DFT results

Crystal & Space group & System & Method & Remark & Result & measured \\
\hline
Na4IrO4 & I4/m & - & r2SCAN meta-GGA & - & compression modulus 53 GPa & - \\
Ta3CoB3 & Cmcm & (1 7 0)-oriented surface & r2SCAN meta-GGA & - & surface energy per unit area 3.70 J m-2 & - \\
Fe2O(PO4) & I4_1/amd & - & HSE06 hybrid DFT & - & average altermagnetic splitting ⟨ΔE⟩ from HSE06 0.344 eV & - \\
NbFeGe & P-62m & - & r2SCAN meta-GGA & - & E_form -0.35 eV per atom & - \\
CsRuO2 & Cmcm & - & r2SCAN meta-GGA & - & E_form -1.22 eV per atom & - \\
Co2TiIn & Fm-3m & - & DFT (PBEsol) & - & largest local moment 0.64 μ_B; saturation magnetisation μ_0M_s 0.22 T; absolute DOS spin polarization at EF 84 %; energy of the lowest non-ferromagnetic order relative to the ferromagnetic state 7 meV per magnetic atom & - \\
VNi3P3 & Pnma & - & r²SCAN+rVV10 & - & E_form -0.57 eV per atom & - \\
HgReO3 & I4mm & - & r²SCAN+rVV10 & - & mean atomic volume 16.1 A^3/atom & - \\
GaNbMoO7 & Cm & - & r²SCAN+rVV10 & - & E_form -2.27 eV per atom & - \\
Ge2Si3Se5 & C2/m & - & r²SCAN+rVV10 & - & mass density 3.88 g/cm³; ΔE vs. competing phases 154 meV atom⁻¹; cohesive energy per atom 3.83 eV per atom; DOS at the Fermi level 0.03 per eV per atom & - \\
GaSbSe & Pm & - & HSE06 hybrid DFT & - & calculated E_gap 1.03 eV & - \\
Ca10Ni29H34 & P4/mmm & - & r2SCAN meta-GGA & the magnetic order is undecided & magnetization M 0.20 μB per atom & - \\
ZnGaN2 & P3m1 & - & r2SCAN meta-GGA & - & mass density 5.54 g/cm³; ΔE vs. competing phases 40 meV atom⁻¹; cohesive energy per atom 3.77 eV per atom; DOS at the Fermi level 0.05 per eV per atom & - \\
Sr4Ca4Ti3Ge5O24 & P1 & (101) surface & r2SCAN meta-GGA & - & surface energy per unit area 1.32 J m-2 & - \\
Mn3AlC & Pm-3m & - & r2SCAN meta-GGA & - & G 78 GPa; Young's modulus 192 GPa & - \\
rock salt CoH & - & - & r2SCAN meta-GGA & - & largest local moment 1.55 μ_B; saturation magnetisation μ_0M_s 0.00 T; energy of the lowest non-ferromagnetic order relative to the ferromagnetic state -38.3 meV per magnetic atom & ordered moment = 1.3 μB (powder, for Co) \\
Co2Pd3Ge3 & P6_3/mcm & - & r2SCAN meta-GGA & - & G 43 GPa; Young's modulus 119 GPa & - \\
Ba2CuInS4 & P2_1 & - & r2SCAN meta-GGA & - & E_form -1.51 eV per atom & - \\
Th2Fe2In & Immm & - & r2SCAN meta-GGA & - & largest local moment 2.44 μ_B; saturation magnetisation μ_0M_s 0.32 T; absolute DOS spin polarization at EF 39 %; energy of the lowest non-ferromagnetic order relative to the ferromagnetic state 21.6 meV per magnetic atom & - \\
CaCl2 & P4_2/mnm & type: fluorite & the RPA on a second structure type (on r²SCAN's orbitals) & - & fluorite-phase relative energy ΔE (RPA) 31 meV atom⁻¹; absolute RPA energy difference with respect to the fluorite structure 31 meV atom⁻¹ & - \\
NaLuZnWO6 & P2_1 & - & r²SCANh & - & mean atomic volume 11.2 A^3/atom & - \\
Er2Mn3Al & R-3m & - & r2SCAN meta-GGA & - & G 51 GPa; Young's modulus 122 GPa & - \\
HgBrF2 & P21/c & start: r²SCAN & GW (G0W0 from r²SCAN) & - & calculated E_gap 2.69 eV & - \\
CaCo2O4 & P4122 & - & DD-r²SCANH & - & DD-r2SCANH minimum direct gap minus fundamental gap 0.00 eV & - \\